Computed values

tetragonal GaTaO4 [I4_1/a] | PBEsol | volume 9.9 Å³ per atom
Cu2SiO5 [P-1] | r²SCAN | volume 12.6 Å³ per atom
hcp Ru | r²SCAN | volume 13.5 Å³ per atom; vs measured: volume 13.57 Å³/atom (diffraction)
orthorhombic V3O4F2 [Pmn2_1] | r²SCAN+U | volume 10.5 Å³ per atom
rhombohedral Ho8Ir24B5 [R-3m] | r²SCAN | volume 15.0 Å³ per atom
NaAcAlNbO6 [R3] | r²SCAN | volume 11.8 Å³ per atom
BiRhRuO6 [Cc] | r²SCAN | volume 11.7 Å³ per atom
cubic Zn3Sb2As4 [Fd-3m] | r²SCAN+rVV10 | volume 21.1 Å³ per atom
tetragonal CuCo3O4 [P4_2/mmc] | r²SCAN+U | volume 11.6 Å³ per atom
monoclinic NaAuHfO3 [C2/m] | r²SCAN | volume 13.8 Å³ per atom
triclinic Mg3Al3N5 [P1] | HSE06 | volume 11.2 Å³ per atom
tetragonal Hf2W3Mo2Zn [P4/mmm] | r²SCAN | volume 16.9 Å³ per atom
monoclinic CuZn3O3 [Pm] | r²SCAN | volume 11.8 Å³ per atom
hexagonal Mn2Co3Al [P6_3/mmc] | r²SCAN | volume 12.7 Å³ per atom
tetragonal Hf2Cr [P4/nmm] | r²SCAN+rVV10 | volume 20.4 Å³ per atom
triclinic PrZrCl7 [P-1] | r²SCAN+rVV10 | volume 27.7 Å³ per atom
Rh2Se3 [R-3c] | r²SCAN+rVV10 | volume 18.8 Å³ per atom
orthorhombic Fe2O3 [Imma] | HSE06 | volume 10.9 Å³ per atom; vs measured: Fe2O3 (R-3c): volume 10.06 Å³/atom (diffraction)
monoclinic Y7Ge [C2/m] | r²SCAN | volume 31.4 Å³ per atom
orthorhombic Sc2InN2 [Pmmn] | r²SCAN | volume 14.6 Å³ per atom
cubic Ca3Al2F12 [Ia-3d] | r²SCAN | volume 12.6 Å³ per atom
triclinic Ir10B3Sb3 [P-1], no spin | r²SCAN+rVV10 | volume 15.0 Å³ per atom
trigonal Li8Nb8WMo9B54 [P31m] | r²SCAN | volume 8.7 Å³ per atom
monoclinic SnIr2O6 [C2/m], no spin | r²SCAN+rVV10 | volume 10.9 Å³ per atom
La2GeS [P4/mmm] | r²SCAN+rVV10 | volume 27.9 Å³ per atom
Mn2Pt [Cmmm] | r²SCAN | volume 14.7 Å³ per atom
trigonal Ba2AgAu6 [P31m] | r²SCAN | volume 25.0 Å³ per atom
monoclinic Au2RuTe3 [Cm] | r²SCAN+rVV10 | volume 22.6 Å³ per atom
chalcopyrite ZnGeAs2 [I-42d] | r²SCAN+rVV10 | volume 22.3 Å³ per atom; vs measured: volume 22.40 Å³/atom (diffraction)
Ag2MgO2 [P41212] | r²SCAN+rVV10 | volume 14.1 Å³ per atom
Mg3B2Te6 [R-3c] | r²SCAN | volume 35.0 Å³ per atom
monoclinic CuMoO3 [C2/c] | r²SCAN | volume 15.4 Å³ per atom